Computed values

r2SCAN meta-GGA run on Ga2GeO4F2 (Pnma), for T = 300 K finished: lattice thermal conductivity = 12 W/(m K), isotopically pure lattice thermal conductivity = 12 W/(m K), lattice thermal conductivity in 100 nm grains = 6.2 W/(m K), lattice thermal diffusivity = 4.4 mm²/s, isochoric heat capacity = 2.81 MJ/(m³ K), heat capacity weighted anharmonic linewidth percent of frequency = 1.3
r2SCAN meta-GGA run on SrCu2(TeO3)2Cl2 (P21), at 600 K finished: lattice thermal conductivity (a) = 0.97 W/(m K), lattice thermal conductivity (b) = 0.90 W/(m K), lattice thermal conductivity (c) = 0.97 W/(m K)
r2SCAN meta-GGA run on BaBiSbO6 (P-31c), for T = 300 K finished: lattice thermal conductivity = 4.9 W/(m K), isotopically pure lattice thermal conductivity = 4.9 W/(m K), lattice thermal conductivity in 100 nm grains = 3.5 W/(m K), lattice thermal diffusivity = 2.5 mm²/s, isochoric heat capacity = 1.94 MJ/(m³ K), heat capacity weighted anharmonic linewidth percent of frequency = 1.2
r2SCAN meta-GGA run on B-type yttrium(III) oxide, for T = 300 K finished: lattice thermal conductivity (a) = 4.4 W/(m K), lattice thermal conductivity (b) = 5.3 W/(m K), lattice thermal conductivity (c) = 4.0 W/(m K); vs observed: Y2O3 (Ia-3): thermal conductivity = 12.8 W/(m K) (295 K); Y2O3 (bixbyite, Ia-3): thermal conductivity = 13.6 W/(m K) (298 K)
r2SCAN meta-GGA run on Ca3In2Si3O12 garnet, for T = 600 K finished: lattice thermal conductivity = 2.8 W/(m K), isotopically pure lattice thermal conductivity = 3.0 W/(m K), lattice thermal conductivity in 100 nm grains = 2.5 W/(m K), lattice thermal diffusivity = 0.89 mm²/s, isochoric heat capacity = 3.17 MJ/(m³ K), heat capacity weighted anharmonic linewidth percent of frequency = 2.8
r2SCAN+rVV10 run on BaSrMnSe3 (Pnma), for T = 600 K finished: lattice thermal conductivity (a) = 0.59 W/(m K), lattice thermal conductivity (b) = 1.1 W/(m K), lattice thermal conductivity (c) = 0.66 W/(m K)
r2SCAN meta-GGA run on NdCrOS2 (C2/m), for T = 600 K finished: lattice thermal conductivity (a) = 3.5 W/(m K), lattice thermal conductivity (b) = 5.7 W/(m K), lattice thermal conductivity (c) = 3.0 W/(m K)
r2SCAN meta-GGA run on α-zirconium oxyphosphate (C2/m), for T = 300 K finished: lattice thermal conductivity (a) = 4.2 W/(m K), lattice thermal conductivity (b) = 7.0 W/(m K), lattice thermal conductivity (c) = 2.9 W/(m K); vs observed: Zr2O(PO4)2 (β, Cmce): thermal conductivity = 4.01 W/(m K) (ceramic, 298 K, about 96% dense)
r2SCAN+U run on II-Ni4Nb2O9, for T = 600 K finished: lattice thermal conductivity (a) = 2.9 W/(m K), lattice thermal conductivity (b) = 3.6 W/(m K), lattice thermal conductivity (c) = 2.7 W/(m K)
r2SCAN+U run on LiMnVF6 (P321), for T = 300 K finished: lattice thermal conductivity (a) = 3.0 W/(m K), lattice thermal conductivity (b) = 3.0 W/(m K), lattice thermal conductivity (c) = 3.8 W/(m K)
r2SCAN meta-GGA run on MgGa2SiAs4 (I-42m), for T = 600 K finished: lattice thermal conductivity = 9.5 W/(m K), isotopically pure lattice thermal conductivity = 9.5 W/(m K), lattice thermal conductivity in 100 nm grains = 4.7 W/(m K), lattice thermal diffusivity = 5.4 mm²/s, isochoric heat capacity = 1.75 MJ/(m³ K), heat capacity weighted anharmonic linewidth percent of frequency = 1.3
r2SCAN+U run on MgZnV4O10 (Amm2), at 600 K finished: lattice thermal conductivity = 2.3 W/(m K), isotopically pure lattice thermal conductivity = 2.3 W/(m K), lattice thermal conductivity in 100 nm grains = 2.1 W/(m K), lattice thermal diffusivity = 0.77 mm²/s, isochoric heat capacity = 2.97 MJ/(m³ K), heat capacity weighted anharmonic linewidth percent of frequency = 7.4
r2SCAN+rVV10 run on 2H-SnS2 (P-3m1), at 600 K finished: lattice thermal conductivity (a) = 7.5 W/(m K), lattice thermal conductivity (b) = 7.5 W/(m K), lattice thermal conductivity (c) = 1.1 W/(m K)
r2SCAN meta-GGA run on Na2Ba2B10O17(OH)2 (C2), at 600 K finished: lattice thermal conductivity (a) = 2.0 W/(m K), lattice thermal conductivity (b) = 1.8 W/(m K), lattice thermal conductivity (c) = 1.2 W/(m K)
r2SCAN+U run on FeSn(BO3)2 (P-1), for T = 600 K finished: lattice thermal conductivity = 6.3 W/(m K), isotopically pure lattice thermal conductivity = 6.5 W/(m K), lattice thermal conductivity in 100 nm grains = 4.8 W/(m K), lattice thermal diffusivity = 1.8 mm²/s, isochoric heat capacity = 3.55 MJ/(m³ K), heat capacity weighted anharmonic linewidth percent of frequency = 2.2
r2SCAN meta-GGA run on MgZnS2 (I-42d), for T = 600 K finished: lattice thermal conductivity (a) = 6.5 W/(m K), lattice thermal conductivity (b) = 6.5 W/(m K), lattice thermal conductivity (c) = 6.9 W/(m K)
r2SCAN+U run on Y2MnCrO6 (P21/c), for T = 600 K finished: lattice thermal conductivity (a) = 3.7 W/(m K), lattice thermal conductivity (b) = 4.0 W/(m K), lattice thermal conductivity (c) = 3.9 W/(m K)
r2SCAN+U run on CaLaNiFeO6 (Pc), at 600 K finished: lattice thermal conductivity = 2.1 W/(m K), isotopically pure lattice thermal conductivity = 2.1 W/(m K), lattice thermal conductivity in 100 nm grains = 1.8 W/(m K), lattice thermal diffusivity = 0.59 mm²/s, isochoric heat capacity = 3.53 MJ/(m³ K), heat capacity weighted anharmonic linewidth percent of frequency = 6.7
r2SCAN+U run on CeCr(BO3)2 (R-3), for T = 600 K finished: lattice thermal conductivity = 3.5 W/(m K), isotopically pure lattice thermal conductivity = 3.5 W/(m K), lattice thermal conductivity in 100 nm grains = 2.8 W/(m K), lattice thermal diffusivity = 1.1 mm²/s, isochoric heat capacity = 3.22 MJ/(m³ K), heat capacity weighted anharmonic linewidth percent of frequency = 3.5
r2SCAN meta-GGA run on SrGeOSe2 (P212121), for T = 300 K finished: lattice thermal conductivity = 1.0 W/(m K), isotopically pure lattice thermal conductivity = 1.1 W/(m K), lattice thermal conductivity in 100 nm grains = 0.85 W/(m K), lattice thermal diffusivity = 0.71 mm²/s, isochoric heat capacity = 1.47 MJ/(m³ K), heat capacity weighted anharmonic linewidth percent of frequency = 2.4
r2SCAN+U run on Ni2MnTi3(PO4)6 (R3), for T = 600 K finished: lattice thermal conductivity = 1.7 W/(m K), isotopically pure lattice thermal conductivity = 1.7 W/(m K), lattice thermal conductivity in 100 nm grains = 1.6 W/(m K), lattice thermal diffusivity = 0.56 mm²/s, isochoric heat capacity = 2.97 MJ/(m³ K), heat capacity weighted anharmonic linewidth percent of frequency = 6.2
r2SCAN meta-GGA run on Sc6TeO12 (R-3), for T = 600 K finished: lattice thermal conductivity (a) = 3.8 W/(m K), lattice thermal conductivity (b) = 3.8 W/(m K), lattice thermal conductivity (c) = 4.6 W/(m K)
r2SCAN+rVV10 run on AgIn5Te8 (P-42m), for T = 600 K finished: lattice thermal conductivity (a) = 1.0 W/(m K), lattice thermal conductivity (b) = 1.0 W/(m K), lattice thermal conductivity (c) = 0.53 W/(m K)
r2SCAN meta-GGA run on BaGeN2 (Cmce), for T = 300 K finished: lattice thermal conductivity = 3.4 W/(m K), isotopically pure lattice thermal conductivity = 3.4 W/(m K), lattice thermal conductivity in 100 nm grains = 2.7 W/(m K), lattice thermal diffusivity = 1.7 mm²/s, isochoric heat capacity = 1.96 MJ/(m³ K), heat capacity weighted anharmonic linewidth percent of frequency = 2.3
r2SCAN+U run on LaMo3(BO3)4 (R32), for T = 600 K finished: lattice thermal conductivity (a) = 1.8 W/(m K), lattice thermal conductivity (b) = 1.8 W/(m K), lattice thermal conductivity (c) = 1.7 W/(m K)
r2SCAN meta-GGA run on HfTiO4 (hafnium titanate) (P-1), for T = 300 K finished: lattice thermal conductivity (a) = 5.7 W/(m K), lattice thermal conductivity (b) = 6.0 W/(m K), lattice thermal conductivity (c) = 4.4 W/(m K)
r2SCAN+U run on Mn4SiO7 (P63), for T = 300 K finished: lattice thermal conductivity (a) = 3.1 W/(m K), lattice thermal conductivity (b) = 3.1 W/(m K), lattice thermal conductivity (c) = 6.6 W/(m K)
r2SCAN meta-GGA run on BaLa2O4 (Pnma), at 300 K finished: lattice thermal conductivity (a) = 1.5 W/(m K), lattice thermal conductivity (b) = 2.7 W/(m K), lattice thermal conductivity (c) = 1.4 W/(m K)
r2SCAN meta-GGA run on Au3SbS3 (R3c), for T = 300 K finished: lattice thermal conductivity = 1.0 W/(m K), isotopically pure lattice thermal conductivity = 1.0 W/(m K), lattice thermal conductivity in 100 nm grains = 0.81 W/(m K), lattice thermal diffusivity = 0.62 mm²/s, isochoric heat capacity = 1.67 MJ/(m³ K), heat capacity weighted anharmonic linewidth percent of frequency = 1.4
r2SCAN+rVV10 run on CoS (cobalt monosulfide) (C2/m), for T = 300 K finished: lattice thermal conductivity (a) = 8.4 W/(m K), lattice thermal conductivity (b) = 13 W/(m K), lattice thermal conductivity (c) = 2.7 W/(m K)
r2SCAN+rVV10 run on K5CuSb2 (R-3m), for T = 300 K finished: lattice thermal conductivity (a) = 0.53 W/(m K), lattice thermal conductivity (b) = 0.53 W/(m K), lattice thermal conductivity (c) = 0.55 W/(m K)
r2SCAN meta-GGA run on Pd2Al (Pnma), at 300 K (remark: metallic, and in good metals electrons carry most of the heat; the lattice part leaves out scattering by electrons, so may be too high) finished: lattice thermal conductivity = 3.5 W/(m K), isotopically pure lattice thermal conductivity = 3.5 W/(m K), lattice thermal conductivity in 100 nm grains = 2.7 W/(m K), lattice thermal diffusivity = 1.3 mm²/s, isochoric heat capacity = 2.69 MJ/(m³ K), heat capacity weighted anharmonic linewidth percent of frequency = 2.1